DFT results

crystal; space group; system; functional; cell volume per atom [Å³ per atom]; experimental value
Ru5B2; C2/c; -; r2SCAN; 11.5; -
SnTa2O7; Pnna; non-spin-polarized; r2SCAN+rVV10; 11.8; SnTa2O7 (C2/c): volume = 11.56 Å³/atom (diffraction)
TiSi3; P4/nmm; -; r2SCAN; 14.8; -
Bi2PN; P1; -; r2SCAN+rVV10; 24.5; -